At the WC level, Ti₃Mo₃Au₂ in #155 shows an average DOS within approximately ±0.2 eV of the Fermi level of 1.033 states/eV per atom.
At the DFT (r2SCAN) level, TiIrGa₅ in #123 shows an average DOS within approximately ±0.2 eV of the Fermi level of 0.428 states/eV per atom.
According to DFT (PBEsol), Lu3HfPd4 in Cm (-0.8% uniaxial strain along [001]) has an average DOS within approximately ±0.2 eV of the Fermi level of 0.552 states/eV per atom, an E(ε) − E(0) of 0.317 meV/atom and a longitudinal stress in uniaxial tension (+) or compression (−) of -0.791 GPa.
At the DFT (r2SCAN) level, TaIr in P4/mmm shows an average DOS within approximately ±0.2 eV of the Fermi level of 0.701 states/eV per atom and a mean magnitude of the group velocity on the Fermi surface of 6.607 10⁵ m/s.
According to WC, AlSc₃Ru₂ in #123 (on the lattice of MgSc3Ru2) has an average DOS within approximately ±0.2 eV of the Fermi level of 0.527 states/eV per atom.
At the BLYP level, Sr₂PtAl₂Ga in #187 shows an average DOS within approximately ±0.2 eV of the Fermi level of 0.690 states/eV per atom.
According to hybrid DFT (HSE06), LaRh₂Si₂N in #139 has an average DOS within approximately ±0.2 eV of the Fermi level of 0.254 states/eV per atom, a G_VRH of 84.25 GPa, a polycrystalline Young's modulus (Hill) of 219.1 GPa, an elastic modulus C11 of 257.9 GPa, an elastic modulus C12 of 144.3 GPa and an elastic modulus C13 of 122.0 GPa.
According to DFT (r2SCAN), Zr₂MoAu in #123 (+0.75% shear strain between [100] and [001]) has an average DOS within approximately ±0.2 eV of the Fermi level of 0.748 states/eV per atom, a mean magnitude of the group velocity on the Fermi surface of 4.106 10⁵ m/s, an E(ε) − E(0) of 0.080 meV/atom and a τ_shear of 0.190 GPa.
According to DFT (r2SCAN), TaW₂VP₄ in #5 has an average DOS within approximately ±0.2 eV of the Fermi level of 0.460 states/eV per atom.
Experiment gives FeAl (Pm-3m) an ordered moment of 0 μB (for Fe). At the DFT (r2SCAN) level, FeAl in Imma shows an average DOS within approximately ±0.2 eV of the Fermi level of 0.551 states/eV per atom, a mean magnitude of the group velocity on the Fermi surface of 3.979 10⁵ m/s, a spin polarization P close to the Fermi level of -52.33 % and a maximum local spin moment of 2.416 μ_B.
At the r2SCAN+SOC level, V in #70 shows an average DOS within approximately ±0.2 eV of the Fermi level of 1.226 states/eV per atom and a mean magnitude of the group velocity on the Fermi surface of 4.052 10⁵ m/s.
At the rev-vdW-DF2 level, Ru₄NiPdAl₄ in #38 (-0.5% uniaxial strain along [001]) shows an average DOS within approximately ±0.2 eV of the Fermi level of 1.068 states/eV per atom.